Calculated properties

SrTi2O5 in Cmcm was studied in r2SCAN+U, where its computed band gap E$_{g}$ equals 2.9 eV. Within r²SCAN, Cr$_{3}$AlB$_{4}$ in Pmmm is found to have an E$_{form}$ of -0.4 eV atom⁻¹. Pb2SiSe4 in P21/c was studied in r2SCAN+rVV10, where its K$_{0}$ equals 21 GPa. NdRhIn$_{2}$ in Cmcm was studied in GGA-PBEsol, where its volume per atom equals 22 Å3/atom. Within diffusion Monte Carlo on cohesion (with LDA's fixed nodes, against r2SCAN), ilmenite potassium metaantimonate is found to have a change in cohesive energy on going from DFT to diffusion QMC of 0.08 eV atom⁻¹. Within r2SCAN+D4, C$_{4}$H$_{2}$O$_{2}$SCl$_{2}$ in C2/c is found to have a volume per atom of 15 Å3/atom. When it is measured, the volume is 15.96 Å³/atom (296 K, diffraction). Within r2SCAN+rVV10, In$_{5}$SnSb$_{3}$Te in P1 is found to have a magnetic moment per atom of 0.0 Bohr magnetons per atom. Within r2SCAN+rVV10, PtSiSb in Pbca is found to have a magnetic moment per atom of 0.0 Bohr magnetons per atom.